compound; space group; system; functional; result; expt.
vanadium mononitride; I4₁md, tetragonal; -; r2SCAN; "cell length a 2.672 Å; c-axis lattice parameter 9.496 Å; theoretical density 6.362 g/cm^3; mean nearest-neighbour distance 2.045 Å; shortest interatomic contact 2.045 Å"; VN (B1 rock-salt, Fm-3m): density 6.04 g/cm³ (directly measured, not X-ray)
tetragonal perovskite PTO; -; Ag replacing Ti, 1 out of 8; r2SCAN; "cell length a 3.850 Å; c-axis lattice parameter 4.505 Å; doped-site bond distance d_avg, averaged over the 5 nearest neighbours 2.068 Å; change in average atomic volume 0.812 %"; -
Y₂Fe₂CSi₂; C2/m, monoclinic; -; r2SCAN; "cell length a 10.53 Å; lattice constant b 3.914 Å; c-axis lattice parameter 6.734 Å"; -
Zr₄CoNi; I422, tetragonal; -; r2SCAN; "cell length a 6.384 Å; c-axis lattice parameter 5.370 Å"; -
Ti3Sb; Pm-3n; In substituting for Sb, 1 in 8; r2SCAN; "cell length a 5.212 Å; doped-site bond distance d_avg, averaged over the 12 nearest neighbours 2.944 Å; change in average atomic volume 0.262 %"; -
Ca₃InO; Pm-3m, cubic; -; r2SCAN; cell length a 4.860 Å; -
La₂PdCuGe₂; P-6m2, hexagonal; -; r2SCAN; "cell length a 4.313 Å; c-axis lattice parameter 8.451 Å"; -
RuIrO4; Cmmm; N substituting for O (next to 2 Ir and 1 Ru), 1 in 16; r2SCAN; "cell length a 6.345 Å; lattice constant b 6.344 Å; c-axis lattice parameter 3.134 Å; doped-site bond distance d_avg, averaged over the 3 nearest neighbours 1.909 Å; change in average atomic volume 0.111 %"; -
Mn₂PAs; Pmn2₁, orthorhombic; -; PBEsol; "cell length a 3.221 Å; lattice constant b 5.290 Å; c-axis lattice parameter 5.870 Å"; -
In₆P₅As; P-4m2, tetragonal; Sb replacing P (site 2 of 3), 1 out of 10; r2SCAN; "cell length a 4.240 Å; c-axis lattice parameter 17.96 Å; doped-site bond distance d_avg, averaged over the 4 nearest neighbours 2.758 Å; change in average atomic volume 2.689 %"; -
GeBi₂Te₄; R-3m, rhombohedral; Be replacing Ge, 1 out of 4; r2SCAN+rVV10; "cell length a 4.346 Å; c-axis lattice parameter 41.78 Å; doped-site bond distance d_avg, averaged over the 6 nearest neighbours 2.954 Å; change in average atomic volume 0.368 %"; -
HfTiMoCu; P4mm, tetragonal; -; r2SCAN; "cell length a 3.252 Å; c-axis lattice parameter 6.171 Å; theoretical density 9.816 g/cm^3; mean nearest-neighbour distance 2.739 Å; shortest interatomic contact 2.693 Å"; -
SrNi₂Ga₉; P6/mmm, hexagonal; -; r2SCAN; "cell length a 7.875 Å; c-axis lattice parameter 3.918 Å"; -
Cd₂P₃I; C2/c, monoclinic; -; r2SCAN; "cell length a 8.317 Å; lattice constant b 9.358 Å; c-axis lattice parameter 7.579 Å"; a = 8.243, b = 9.334, c = 7.516 Å (on the paper's own axes)
gold oxychloride; R-3, rhombohedral; H replacing O, 1 out of 12; HSE06; "cell length a 13.53 Å; c-axis lattice parameter 6.654 Å; doped-site bond distance d_avg, averaged over the 3 nearest neighbours 2.048 Å; change in average atomic volume 1.041 %"; -
Cr₆AlP; Pm-3, cubic; -; r2SCAN; cell length a 4.492 Å; -